Computed values

Calculations on AgBr6Na2Tl [R3] with PET-OMat-S (machine-learned potential) yield a compression modulus of 22 GPa.
Calculations on Mg6O8Sn [Fm-3m] with PET-OMAD-S (machine-learned potential) yield a compression modulus of 130 GPa.
Calculations on SrH2PbO2Br2 [Cm] with PBEsol yield a compression modulus of 30 GPa.
With PBEsol, we obtain for ordered WGe0.5Si1.5 [Cm] a compression modulus of 222 GPa.
With PET-OMat-S (machine-learned potential), we obtain for HgPd2Pt2 [Immm] a compression modulus of 169 GPa.
Calculations on Mn3O8V2 [P-1] with CHGNet 0.3.0 (machine-learned potential) yield a compression modulus of 31 GPa. Measurements on Mn3O8V2 (Cmce) find a bulk modulus of 116 GPa (high-pressure XRD to 12 GPa).
With PBEsol, we obtain for Zr5Zn [P4/mmm] a compression modulus of 100 GPa.
With HSE06, we obtain for BaCu2Ge2La [P4mm] a compression modulus of 41 GPa.
Calculations on Al5P3As2 [C2] with PBEsol yield a compression modulus of 81 GPa.
With LDA, we obtain for CaH6IrRb [F-43m] a compression modulus of 42 GPa.
With PBEsol, we obtain for Co2MgSc3 [P4/mmm] a compression modulus of 75 GPa.
With PET-OMat-S (machine-learned potential), we obtain for In2BP3 [I-4m2] a compression modulus of 79 GPa.